DFT results

## c-boron arsenide, biaxially strained by -2.4% in the (001) plane, cell otherwise fixed
GW (G₀W₀@PBE) results
theoretical band gap: 1.64 eV
measured: unstrained BAs (F-43m): band gap = 1.8 eV (approximate value)

## triclinic Ag1 F6 Si1 (space group P-1)
GGA-PBE results
enthalpy of formation: -2.28 eV atom⁻¹

## hexagonal Au1 Pt1 (space group P-6m2)
PBE+rVV10L results
theoretical band gap: 0.00 eV
measured: Au0.5Pt0.5 (alloy): band gap = 0 eV (metallic, no gap)

## orthorhombic B1 Cr1 Fe1 Sb1 (space group Pmn2_1)
r²SCAN results
theoretical band gap: 0.00 eV

## hexagonal ordered Pt2Ge0.75Si0.25 (space group P-6m2)
GGA-PBEsol results
mean density of states in a window of roughly ±0.4 eV centred on E_F: 0.449 states/eV per atom

## tetragonal Se2 Sn1 Te1 Zn2 (space group I4/mmm), cell parameters taken from Cd2SnSe2Te
LDA results
mean nearest-neighbour distance: 2.668 Å
⟨d_NN⟩ (Zn site, 6-fold coordination): 2.893 Å

## cubic trinickel aluminide (space group Fm-3m)
PET-OMat-S (machine-learned potential) results
remark: without LO-TO splitting
ω_max(Γ): 322 cm-1

## monoclinic Au1 Ga1 S1 Se1 (space group Cm)
PBE+D3(BJ) results
mass density: 7.336 g/cm^3
mean nearest-neighbour distance: 2.412 Å
cell parameter a: 10.35 Å
unit cell dimension b: 4.339 Å
unit-cell parameter c: 3.840 Å
β (conventional cell): 97.45 °

## B1 scandium monoselenide
GGA-PBEsol results
mass density: 5.250 g/cm^3
mean nearest-neighbour distance: 2.696 Å
cell parameter a: 5.392 Å
⟨d_NN⟩ (Se site, 6-fold coordination): 2.696 Å
measured: a = 5.398 Å (NaCl type, 298 K)

## rhombohedral ordered GaP0.6As0.4 (space group R3m)
LDA results
atomic volume: 20.5 A^3/atom

## monoclinic ordered Hf0.5Zr0.5Se2 (space group C2/m), sheared by +2.25% between the [010] and [001] axes
PET-OMat-S+D3(BJ) (machine-learned potential) results
remark: without LO-TO splitting
ω_max(Γ): 245 cm-1

## LiPdGa2 (space group Fm-3m)
GGA-PBE results
mean density of states in a window of roughly ±0.2 eV centred on E_F: 0.261 states/eV per atom
average v_F: 10.06 10⁵ m/s

## trigonal Ge1 Si2 (space group P3m1), uniaxial [0001] strain of -2%
GFN1-xTB (tight binding) results
strain energy: 3.743 meV atom⁻¹
axial stress under uniaxial loading (tensile positive): -2.627 GPa

## MgHfP2 (space group R-3m)
GGA-PBE results
atomic volume: 19.0 A^3/atom

## GaAl7P8 (space group Pm), +1% uniaxial strain along [010]
r²SCAN results
remark: without LO-TO splitting
ω_max(Γ): 436 cm-1

## trigonal C4 Ge2 Pb1 Si5 (space group P3m1)
SevenNet-0 (machine-learned potential) results
atomic volume: 15.2 A^3/atom

## orthorhombic Hf1 O6 Si1 Zr1 (space group P222_1), 100% unlike-species pairs, P2221 ordering
GGA-PBEsol results
enthalpy of formation: -3.13 eV atom⁻¹

## B2 AlRh
LDA results
isotropic aggregate V_S: 3.513 km s⁻¹
θ_D from the mean sound velocity: 498.4 K

## tetragonal Cu1 Nb2 Ru1 (space group P4/mmm)
rev-vdW-DF2 results
mean density of states in a window of roughly ±0.2 eV centred on E_F: 0.788 states/eV per atom
average v_F: 3.351 10⁵ m/s

## tetragonal Ag1 Cs1 F3 (space group I4/mcm), (001) biaxial strain, ε = +1.6%
CHGNet 0.3.0 (machine-learned potential) results
atomic volume: 19.9 A^3/atom
measured: unstrained Ag1 Cs1 F3 (I4/mcm): volume = 17.94 Å³/atom (diffraction)

## hexagonal Co3 Ge1 Si2 Ti3 (space group P-62m), at 6 GPa
GGA-PBEsol results
mean density of states in a window of roughly ±0.2 eV centred on E_F: 0.722 states/eV per atom

## Ga1 In1 S1 Se1, isolated sheet, +3% in-plane biaxial strain
r2SCAN+D4 results
strain energy: 13.45 meV atom⁻¹
avg. in-plane σ_2D (tension > 0): 2.273 N/m

## orthorhombic Ba3 O9 Sn1 Ti2 (space group Cmm2)
GGA-PBE results
remark: doubtful
hole eff. mass (directional harmonic avg.): 1.171 mₑ

## InNbO4 (space group Cmmm)
GGA-PBE results
effective mass of electrons: 0.61 mₑ